Calculated properties

compound	symmetry	case	experiment	functional	remark	result
CuAgMg	No. 74	+2% strain applied along the [010] axis	-	PBEsol	-	cell volume per atom 16.4 Å3/atom
Zr2PbBaO6	No. 8	(100) in-plane biaxial strain of -2.25%	-	PBEsol	-	cell volume per atom 14.2 Å3/atom
ordered Ga0.75Al0.25As	No. 160	-	-	GFN1-xTB (tight binding)	-	cell volume per atom 23.4 Å3/atom
HfO2	No. 29	(001)-plane biaxial strain: -3.6%, cell clamped out of plane	unstrained HfO2 (phase not stated): band gap = 5.8 eV	HSE06@PBE	-	calculated Eg 6.27 eV
VO2	No. 87	external pressure of 15 GPa	VO2 (P21/c) at ambient pressure: volume = 9.84 Å³/atom (diffraction)	PBE	-	cell volume per atom 10.7 Å3/atom
Zr3Pb2CaO9	No. 38	ε = +2% along [010], all other strain components zero	-	PBEsol	-	calculated Eg 3.11 eV
CuPt-ordered GaAlAs2	R3m	-	-	r²SCAN	-	cell volume per atom 22.9 Å3/atom
GaB2N2P	No. 156	in the AlB2N2P lattice	-	PBE0	-	calculated smallest valence-to-conduction band gap at the same k-point 2.658 eV
Cd6S3SeTe2	No. 156	(0001)-plane biaxial strain: +4.5%, cell clamped out of plane	-	PBE	-	mean NN distance 2.693 angstrom; minimum first-shell coordination distance d_min of Cd 2.602 angstrom; first-shell Cd bond distance (max.) 2.925 angstrom
VTaO5	No. 6	-	-	BLYP	-	calculated Eg 0.65 eV
Al3PAs2	No. 36	-	-	PBEsol	-	static relative permittivity 11.3
PtPdSi2	Pmc21	+3% biaxial strain in the (001) plane	-	PBEsol	doubtful	energy difference ΔE with respect to the unstrained lattice 23.25 meV atom⁻¹